Calculated properties

According to r2SCAN+rVV10, Zn2AsBr (I-42d) has a volume per atom of 24 Å³ per atom.
According to r²SCAN, Ca2Ni3IrSi4 (P-4m2) has a volume per atom of 15 Å³ per atom.
According to r2SCAN+rVV10, C7H8N2O2 (P-1) has a volume per atom of 9 Å³ per atom. Measurements on C7H8N2O2 (P-1) find a volume of 10.10 Å³/atom (223 K, diffraction).
According to r2SCAN+rVV10, Cs2ReBr5F (I4mm) has a volume per atom of 33 Å³ per atom.
According to r²SCAN, Ca2NiAgN (P4/mmm) has a volume per atom of 18 Å³ per atom.
At the r²SCAN level, Mg4Cu3Au (P4/mmm) shows a volume per atom of 16 Å³ per atom.
According to r2SCAN+rVV10, C15H16N2O5 (P21) has a volume per atom of 9 Å³ per atom.
At the r²SCAN level, Ca3NiPd6Pt2 (R-3m) shows a volume per atom of 18 Å³ per atom.
At the r²SCAN level, Sc3ZrRu (C2/m) shows a volume per atom of 22 Å³ per atom.
According to r2SCAN+rVV10, Ba3P2S8 (P21/c) has a volume per atom of 26 Å³ per atom.
According to r²SCAN, LiMgInF6 (P42nm) has a volume per atom of 12 Å³ per atom.
According to r2SCAN+U, Ba2CaCuNi2F14 (Cc) has a volume per atom of 13 Å³ per atom.
According to r²SCAN, ordered Ba0.5Sr0.5 (P21/m) has a volume per atom of 61 Å³ per atom.
At the r²SCAN level, HoMo2SbO9 (C2/c) shows a volume per atom of 15 Å³ per atom.
At the r²SCAN level, Ba2Pd3ZnGe4 (P-4m2) shows a volume per atom of 21 Å³ per atom.
At the r²SCAN level, Sr2Rh3ZnSn4 (P-4m2) shows a volume per atom of 23 Å³ per atom.
According to r²SCAN, ordered Sc7Hf0.5Zr0.5 (Amm2) has a volume per atom of 25 Å³ per atom.
According to r²SCAN, La2ZnTiO6 (P21/c) has a volume per atom of 12 Å³ per atom. In the lab, La2ZnTiO6 (P21/c) shows a volume of 12.33 Å³/atom (diffraction).
At the r²SCAN level, SrZr2Pt2 (I4/mmm) shows a volume per atom of 24 Å³ per atom.
According to r2SCAN+rVV10, Fr2CuCrS4 (Fddd) has a volume per atom of 29 Å³ per atom.
At the r²SCAN level, ordered Mg0.5Zn0.5Au7 (P4/mmm) shows a volume per atom of 17 Å³ per atom.
At the r²SCAN level, YBiSiO5 (Pbca) shows a volume per atom of 13 Å³ per atom.
At the r²SCAN level, K4LiNp3O12 (Im-3m) shows a volume per atom of 15 Å³ per atom.
According to r2SCAN+rVV10, Cs2SrMgAs2 (P-4m2) has a volume per atom of 35 Å³ per atom.
According to r²SCAN, Ca2MgSe3 (Immm) has a volume per atom of 24 Å³ per atom.
At the r²SCAN level, Ti4FeRh5 (P4/mmm) shows a volume per atom of 14 Å³ per atom.
According to r2SCAN+rVV10, K2AgCdBr6 (P21/c) has a volume per atom of 30 Å³ per atom.
According to r²SCAN, Ta6Ni16Si7 G phase has a volume per atom of 12 Å³ per atom.
According to r2SCAN+rVV10, Rb5YO4 (Pmmn) has a volume per atom of 25 Å³ per atom.
At the r²SCAN level, Zr4InC2Sb (P-6m2) shows a volume per atom of 18 Å³ per atom.
At the r2SCAN+rVV10 level, PaBr4 (I41/amd) shows a volume per atom of 31 Å³ per atom. Experimentally, it has a volume of 30.98 Å³/atom (diffraction).
At the r²SCAN level, MgTi2Pt2CuZn2 (P-4m2) shows a volume per atom of 15 Å³ per atom.